According to r²SCAN, CaCdPd (Pnma) has a bulk modulus of 64 GPa.
According to r2SCAN+U, CaScTi(PO4)3 (R3c) has an energy of formation of -3.07 eV/atom.
According to r2SCANh, Al<sub>15</sub>BiSe<sub>8</sub>Si<sub>8</sub> (C2) has a volume of 23.7 Å³/atom.
According to r2SCAN+rVV10, AlLiNa<sub>2</sub>P<sub>2</sub> (Ibam) has a binding energy of a hydrogen-like donor of 63.5 meV, an orbital radius of a hydrogen-like donor of 9.8 Å and a static permittivity that screens a point charge of 11.7.
According to r2SCAN+rVV10, a (112) slab of Cu<sub>2</sub>RhZr (I4/mmm) has a surface energy of 2.10 J/m2.
At the r²SCAN level, CaCd<sub>4</sub>Ho (P6/mmm) shows a volume of 25.1 Å³/atom.
According to r²SCAN, a (20-1) slab of In<sub>7</sub>La<sub>3</sub>Pt<sub>4</sub> (C2/m) has a surface energy of 0.98 J/m2.
According to PBEsol, BGe<sub>2</sub>Os<sub>2</sub>Tb<sub>2</sub> (C2/m) has a density of 11.51 g/cm³, an energy above competing phases of -22 meV/atom and a states at Fermi level of 0.43 per eV per atom.
According to r²SCAN, Pt<sub>2</sub>ReSc<sub>8</sub> (C2/m) has a density of 6.83 g/cm³, an energy above competing phases of 19 meV/atom, a cohesive energy of 5.23 eV/atom and a states at Fermi level of 1.17 per eV per atom.
According to r²SCAN, Hg<sub>7</sub>Mg<sub>2</sub> (P-3m1) has a volume of 23.4 Å³/atom.
According to the study of a molecule's splitting in DFT (r2SCAN, on a path from the gas that only a learned potential relaxed), a (100) slab of Sc<sub>2</sub>Zr (C2/m) (remark: on (100)) has a barrier to splitting gaseous H2 in r2SCAN of 0 eV.
According to r²SCAN, BaO<sub>5</sub>Sr<sub>4</sub> (R-3m) has a shear modulus of 54 GPa and a Young's modulus of 134 GPa.
According to r2SCAN+rVV10, ThTe<sub>3</sub> (thorium tritelluride) (Cmcm) has a density of 8.00 g/cm³, an energy above competing phases of 45 meV/atom, a cohesive energy of 4.56 eV/atom and a states at Fermi level of 0.30 per eV per atom. Measurements on ThTe3 (ZrSe3 type, monoclinic, P21/m) find a density of 7.44 g/cm³ (X-ray density, X-ray diffraction).
According to r²SCAN, the (001) surface of Sr2La2O5 (Cmce) has a surface energy of 0.99 J/m2.
According to r2SCAN with independent particles and HSE06's gap, at long wavelengths, CaFe2O4-type strontium indate (gap: HSE06, wavelength: 589, thickness: 500) has a long-wave refractive index by independent particles of 1.98 and a long-wave birefringence by independent particles of 0.033.
At the r2SCAN+rVV10 level, a (20-1) slab of Br<sub>3</sub>CTh<sub>2</sub> (C2/m) shows a surface energy of 0.16 J/m2.
At the r²SCAN level, a (111) slab of Ag<sub>2</sub>Al<sub>2</sub>La (P4/nmm) shows a surface energy of 1.13 J/m2.
At the r2SCAN+rVV10 level, Al<sub>2</sub>GaP<sub>3</sub> (Cc) shows a volume of 20.4 Å³/atom.
At the r²SCAN level, a (100) slab of Ge<sub>7</sub>Si (P-43m) shows a surface energy of 1.16 J/m2.
At the r2SCAN+rVV10 level, a (1110) slab of BeCd<sub>4</sub>Te<sub>5</sub> (I-4m2) shows a semilocal ionisation energy of 5.37 eV and a semilocal electron affinity of 3.93 eV.
According to r²SCAN, NSnTi<sub>3</sub> (Pm-3m) has a largest atomic moment of 0.58 μB, a magnetisation of 0.45 T, a size of the spin polarisation at Fermi level of 30 % and a lead of parallel spins over the best other order of 14 meV per magnetic atom.
At the r2SCAN+rVV10 level, Au<sub>3</sub>Ba<sub>3</sub>Zn (Cmcm) shows a net moment of 0.00 μB/atom.
At the r2SCAN+rVV10 level, Pb4InTe5 (C2/m) shows a volume of 33.3 Å³/atom.
At the a learned potential, on slabs that it relaxed and DFT didn't level, Ba<sub>2</sub>S<sub>3</sub>Zn (Pnma) shows a mean surface energy of the equilibrium shape, from slabs that a learned potential relaxed and DFT didn't of 0.61 J/m², a share of the equilibrium shape on its main form of face, from slabs that a learned potential relaxed and DFT didn't of 44 %, a flatness of the equilibrium shape, from slabs that a learned potential relaxed and DFT didn't of 1.02, an elongation of the equilibrium shape, from slabs that a learned potential relaxed and DFT didn't of 1.33 and a sphericity of the equilibrium shape, from slabs that a learned potential relaxed and DFT didn't of 0.897.
At the r²SCAN level, Ca<sub>3</sub>O<sub>6</sub>Re (P2<sub>1</sub>/c) (remark: the magnetic order is undecided) shows a net moment of 0.00 μB/atom.
According to PBEsol, Nb5Te4 (I4/m) has a volume of 21.3 Å³/atom. When it is measured, the volume is 21.63 Å³/atom (diffraction).
At the r²SCAN level, AlGe<sub>3</sub>Ru<sub>4</sub> (R3) shows a volume of 14.1 Å³/atom.
At the r²SCAN level, CdO<sub>5</sub>Sr<sub>4</sub> (I4/m) shows a bulk modulus of 98 GPa.
At the HSE06 level, AsBeGeP (Cc) shows a volume of 18.5 Å³/atom.
According to r²SCAN, Ti8N5 (P-4m2) has a net moment of 0.00 μB/atom.
At the DD-r2SCANH with spin-orbit coupling level, cubic hafnium tungstate shows a computed band gap of 6.92 eV.
According to a hybrid's calculation of manganese's light (HSE06 ΔSCF on r2SCAN+U's structure, scaled to measurement), Al<sub>6</sub>Mg<sub>4</sub>O<sub>13</sub> (I-43m) has an energy of Mn²⁺'s emission of 2.401 eV.